Calculated properties

formula; symmetry; system; theory; remark; result; measured
SnCuAuPd₃; P3m1; -; DFT-PBE; -; volume per atom 16 Å³/atom; -
CoBr2; P-3m1; -; DFT (LDA); without LO-TO splitting; ω_max(Γ) 212 1/cm; -
TlAl2CAs; P4mm; -; DFT (LDA); -; volume per atom 20 Å³/atom; -
strontium titanium trioxide; Imma; -; rSCAN; -; me* 0.62 m_e; SrTiO3 (Pm-3m): electron mass = 1.5 mₑ (a cyclotron mass, at a low temperature, by quantum oscillations, on electron-doped single crystals)
wurtzite cadmium monoxide; -; -; PET-OMAD-S (machine-learned potential); -; volume per atom 16 Å³/atom; CdO (Fm-3m): volume = 12.95 Å³/atom (diffraction)
CsLaZr2O6; Amm2; -1% uniaxial strain along [010]; DFT-PBE; -; volume per atom 15 Å³/atom; -
SnHf₂SiO₈; Imm2; -; MACE-MPA-0 (machine-learned potential); -; volume per atom 11 Å³/atom; -
cubic niobium(III) nitride; -; -; DFT (LDA); -; formation energy per atom -1.4 eV per atom; NbN (phase not stated): formation enthalpy = -1.28 eV/atom (298 K)
LiNbO3-type MgTiO3; R3c; -; DFT (LDA); doubtful: it includes the strain energy of another functional's geometry; formation energy per atom -3.3 eV per atom; MgTiO3 (geikelite, R-3): formation enthalpy = -1572.8 kJ/mol (298.15 K)
carborundum; P6₃/mmc; at 8 GPa; GFN1-xTB (tight binding); doubtful: it relaxed to a cell whose proportions differ from the given one's by over 8%; calculated minimum direct band gap 0.545 eV; SiC (3C, F-43m) at ambient pressure: smallest direct gap = 6.0 eV (298 K)
ferrous telluride; Fm-3m; -; hybrid DFT (HSE06); not the ground state; calculated electronic band gap 0.0 eV; -
ZrCo₂Si₂; I4/mmm; -; DFT-PBE; -; volume per atom 14 Å³/atom; -